formula, symmetry, system, functional, V/N [Å^3/atom], experiment
tetragonal MgGa2GeN4, "I-42m, #121", uniaxial [001] strain of -1.5%, DFT-PBEsol, 11, -
half-Heusler ScAuSn, -, uniaxial [001] strain of -2%, DFT-PBEsol, 22, unstrained ScAuSn (F-43m): volume 22.04 Å³/atom (diffraction)
rhombohedral Mg2Hg2S3Se, "R3m, #160", under biaxial strain of -1% in the (11-20) plane, DFT-r2SCAN, 25, -
tetragonal Ba4SbTe2Cl, "I4/mmm, #139", -, AM05, 41, -